Within HSEsol, a thin (110)-oriented layer of ordered Sc0.5In0.5N (around 9 Å thick, {100} surface in the parent cubic setting, substitutional Y on the outermost Sc sites) is found to have a conduction band minimum below the vacuum level of 3.09 eV.

The (11-20) surface of Al5P3As2 (R3m) (7.9 Å film) was studied in DFT-HSE06, where its VBM depth below vacuum equals 6.05 eV.

a (001)-oriented MnTe2 surface (Pa-3, #205) (13.4-Å-thick slab) was studied in DFT-PBE, where its density of states within about 0.2 eV of the Fermi energy equals 0.564 states/eV per atom, its degree of spin polarisation around EF equals 5.68 % and its largest on-site spin moment equals 3.486 μB.

a (110)-oriented L21 Co2FeSi surface (7.8-Å-thick slab) was studied in DFT-PBEsol, where its surface energy σ equals 2.20 J/m2.

Within DFT-r2SCAN, a copper-for-zinc substitution in Li4Zn4As3P (P-43m, #215) (1 of 8 replaced) is found to have a lattice parameter along the a axis of 5.830 angstrom, an average nearest-neighbor distance at the 4-coordinate dopant site of 2.496 angstrom and a volumetric strain based on volume per atom of -1.347 %.

A neutral bismuth vacancy (site 1 of 2) in GeBi2Te4 (R3m, #160) (28-atom supercell) was studied in rVV10, where its mean outward NN displacement Δr around the defect equals -0.051 angstrom and its maximum host-atom displacement equals 0.325 angstrom.

Within DFT-PBEsol, C substituting for N (next to 3 Ge) in Ge3Si3N8 (P-6) (1 in 16) is found to have an energy of substitution of 2.80 eV.

A neutral hydrogen interstitial in ordered Sn0.25Ge0.75 (R3m, #160) (28-atom supercell) was studied in rSCAN, where its density of states within about 0.4 eV of the Fermi energy equals 0.135 states/eV per atom.

Within DFT-PBE, a phosphorus-for-arsenic substitution in orthorhombic Cu3AsS4 (1 of 4 replaced) is found to have an energy of substitution of -0.53 eV.

Within PBE+D3(BJ), a two-dimensional structure of 3R-Ta2CS2 (R-3m, #166) (layer count 2) is found to have a cleaving energy of 0.63 J/m2.

Within DFT (LDA), Ta substituting for Ti in HfTiC2 (R-3m) (1 in 7) is found to have a lattice parameter along the a axis of 3.141 angstrom, a cell length c of 15.35 angstrom, an average nearest-neighbor distance at the 6-coordinate dopant site of 2.191 angstrom and a volumetric strain based on volume per atom of 0.649 %.

Within HSE06@PBE, a (001)-oriented anatase-type ZrO2 surface (16.2-Å-thick slab) is found to have a calculated electronic band gap of 5.04 eV. In experiments on bulk ZrO2 (P21/c), the band gap is 5.5 eV.